Calculated properties

DFT-PBEsol predicts that Mg2ZnPb3Se3Te3 (space group P31m) has an average volume per atom of 30.1 Å^3/atom. PBEsol+DMFT gives Co8Ru (space group I4/mmm) a largest screened d-shell local moment in the paramagnetic phase of 0.700 μB, a largest unscreened (instantaneous) d-shell local moment of 1.621 μB and an effective mass enhancement of 2.134. AM05 predicts that SnZn2Te4 (space group P-42m) has an average volume per atom of 31.1 Å^3/atom. DFT-PBEsol predicts that ZnAgPd2 (space group Fm-3m) has a formation energy from the elements of -0.30 eV per atom. mTASK gives SnS2 (space group R-3m) (-1.6% (0001) biaxial strain) a calculated band gap of 2.45 eV. As measured, unstrained SnS2 (2H polytype, hexagonal layered, P-3m1) has a band gap of 2.25 eV (single crystal, 300 K, FTIR optical absorption). DFT (r2SCAN) predicts that stannite ZnCu2SiTe4 (space group I-42m) (under uniaxial strain of -0.75% in the [110] direction) has a calculated band gap of 0.45 eV. Measurements on unstrained ZnCu2SiTe4 (stannite, I-42m) find a band gap of 1.47 eV (300 K, direct). DFT-PBEsol gives Hg2Li2RbCsS4 (space group Cmm2) a calculated minimum direct band gap of 2.627 eV. DFT-PBEsol gives A15 SnTa3 (under uniaxial strain of -0.5% in the [111] direction) a density of states N(E) averaged over approximately E_F ± 0.2 eV of 1.193 states/eV per atom.